Calculated properties

Formula	Symmetry	System	Theory	net spin moment [μ_B/atom]	observed
CrTe2 (chromium telluride)	Pa-3, No. 205	-	WC	0.92	CrTe2 (P-3m1): saturation moment per atom = 0.5667 μB
LaNiO2 (lanthanum nickel oxide)	P4/mmm, No. 123	(100)-plane biaxial strain: -3%, cell clamped out of plane	DFT-HSE06	0.24	-
FeRh3Al2	P4/mmm	-3% uniaxial strain along [100]	DFT-r2SCAN	0.72	-
CrAg3Te4 (chromium silver telluride)	P-43m, No. 215	-	DFT-r2SCAN	0.14	-
L10 NiFe	P4/mmm	+3% uniaxial strain along [100], other dimensions held	DFT-r2SCAN	1.80	unstrained Fe0.5Ni0.5 (alloy, Fm-3m): saturation moment per atom = 1.56 μB (single crystal, 300 K, disordered, volume magnetization)
Mn4C5 (manganese carbide)	I4/m, No. 87	-	DFT-HSE06	0.91	-
MnPd2PtO6 (manganese palladium platinum oxide)	Cmmm, No. 65	-	PBEsol+SOC	0.43	-
Fe2Rh	Fd-3m	-	v2-sregTM	1.47	-
intermetallic Co4CuAgAl2	Cmmm, No. 65	(001)-plane biaxial strain: +4.5%, cell clamped out of plane	DFT-r2SCAN	0.80	-
Fe3CuNi2Ge2	Fmmm	-	DFT-PBEsol	0.72	-
FeN4 (iron nitride)	P-1, No. 2	(001)-plane biaxial strain: -3%, cell clamped out of plane	DFT-PBEsol	0.02	-
Ba2IrNiO6 (barium iridium nickel oxide)	Fm-3m, No. 225	-	TM	0.50	-
CsVSe2 (cesium vanadium selenide)	C2/c, No. 15	-	vdW-DF-cx	0.14	-
Mo3S4Se2	P3m1, No. 156	at the lattice parameters of Zr3S4Se2	PBEsol+SOC	0.24	-
CoGa2Se4	I-42m	+1.5% biaxial strain in the (001) plane, other dimensions held	HISS	0.00	-
EuAgTeF	P4/nmm, No. 129	at the lattice parameters of EuAgSeF	BEEF-vdW	1.75	-